First-principles data

MACE-MPA-0 (machine-learned potential) gives L1₁-ordered PtCu (at 6 GPa) a cell volume per atom of 13.6 Å³ per atom.

GW (G₀W₀@PBE) gives AlBP$_2$ (P$\bar{4}$m2) (at 10 GPa) a theoretical minimum direct band gap of 1.294 eV.

Experiment gives YS (Fm-3m) a shear modulus of 48.9 GPa (from the elastic constants, on a single crystal). Experiment gives YS (Fm-3m) at ambient pressure a Young's modulus of 125.5 GPa (single crystal, isotropic average of ultrasonic single-crystal elastic constants), a C11 of 250 GPa, a C12 of 20 GPa and a C44 of 30 GPa. Experiment gives YS (NaCl type, Fm-3m) at ambient pressure a Poisson's ratio of 0.284 (polycrystal). PET-OMAD-S (machine-learned potential) predicts that rock-salt YS (Fm$\bar{3}$m) (at 1.5 GPa) has a G$_{Hill}$ of 42.42 GPa, an isotropic Young's modulus in the Voigt–Reuss–Hill (VRH) scheme of 112.0 GPa, a C$_{11}$ of 263.3 GPa, a C$_{12}$ of 23.87 GPa, a C$_{44}$ of 17.44 GPa and a polycrystalline Poisson's ratio ν (Hill average) of 0.320.

PET-OMat-S (machine-learned potential) predicts that rock-salt LaSe (+1.5% biaxial strain in the (001) plane) (remark: without LO-TO splitting) has a highest Γ-point phonon frequency of 179 cm^-1.

PBE+SOC predicts that Ti$_2$Mo$_3$ (R$\bar{3}$m) has a DOS near E$_F$ (about ±0.2 eV) of 0.931 states/eV per atom.

DFT (PBE) predicts that NbWAlC (P6$_3$mc) has a DOS near E$_F$ (about ±0.2 eV) of 0.415 states/eV per atom.

Tersoff (force field) predicts that SiGe (P-6m2) (-1.2% biaxial strain in the (10-10) plane) has a cell volume per atom of 20.9 Å³ per atom.

PBE0@PBE gives SrGaSiH (P3m1) (+2% biaxial strain in the (0001) plane, other dimensions held) a theoretical band gap E$_g$ of 1.33 eV.